Computed values

Formula; Space group; Case; Method; Result; measured
triclinic AlFe4Tc; No. 2; -; r2SCAN; heat of formation -0.08 eV per atom; -
orthorhombic MgSSeZn; No. 33; -; r2SCAN+rVV10; V/N 22.5 Å³ per atom; -
trigonal Ag8Al7IrO16; No. 164; -; r2SCAN; B0 172 GPa; -
Nb4Ru; C2/m; -; r2SCAN; lowest E_f (antisite pair) -0.33 eV; -
C54 TiGe2; Fddd; -; r2SCAN; heat of formation -0.40 eV per atom; -
rhombohedral AlAsCdS; No. 160; -; r2SCAN; "shear modulus 30 GPa; Young's modulus 78 GPa"; -
tetragonal Ag2MgO4; No. 141; (001) slab; r2SCAN+U+rVV10; valence band maximum below the vacuum level 6.17 eV; -
B3 aluminum arsenide; -; -; LDA; B0 76 GPa; bulk modulus = 74 GPa (X-ray diffraction in a diamond anvil cell)
orthorhombic AlSc3Si2; No. 63; (103) slab; r2SCAN+rVV10; surface energy 1.54 J/m²; -
orthorhombic AgCd2InS4; No. 31; (110) slab; r2SCAN+rVV10; valence band maximum below the vacuum level 6.05 eV; -
rhombohedral BaCa6O17P4; No. 166; (11-20) slab; r2SCAN; surface energy 0.87 J/m²; -
VGe2; P6222; -; r2SCAN; V/N 14.5 Å³ per atom; -
Sn4P2S; R-3m; -; r2SCAN+rVV10; "volumetric mass density 5.72 g/cm^3; atomisation energy per atom 3.57 eV per atom; total DOS at the Fermi energy 0.204 per eV per atom"; -
Ca8Ge7PO24; P-1; -; r2SCANh; V/N 10.3 Å³ per atom; -
trigonal SSb2Sc3; No. 164; (10-12) slab; r2SCAN; surface energy 0.52 J/m²; -
cubic PbZrO3; Pm-3m; -; HSE06; heat of formation -2.48 eV per atom; -
tetragonal CdSSe4Zn4; No. 82; -; r2SCAN+rVV10; "volumetric mass density 5.26 g/cm^3; formation energy ΔEcp relative to the most competing phases 12 meV atom⁻¹; atomisation energy per atom 3.02 eV per atom"; -
LaTi7Ta8C16; P-1; -; PBEsol; heat of formation -0.67 eV per atom; -
Rb2V3O8; P4bm; -; HSE06; "computed minimum direct band gap 2.91 eV; computed fundamental gap including spin–orbit effects 2.91 eV"; -
tetragonal CaGe2Rh2; No. 139; -; r2SCAN; B0 113 GPa; -
monoclinic Ba2GaTe4; No. 14; -; r2SCAN+rVV10; "volumetric mass density 5.47 g/cm^3; formation energy ΔEcp relative to the most competing phases 13 meV atom⁻¹; atomisation energy per atom 3.86 eV per atom"; -
Cu2HgSiSe3S; Cm; -; r2SCAN+rVV10; V/N 21.3 Å³ per atom; -
orthorhombic LaNi2Si; No. 63; (150) slab, treated as non-magnetic; r2SCAN; surface energy 1.23 J/m²; -
monoclinic O5SZn2; No. 12; -; r2SCAN+rVV10; V/N 12.1 Å³ per atom; -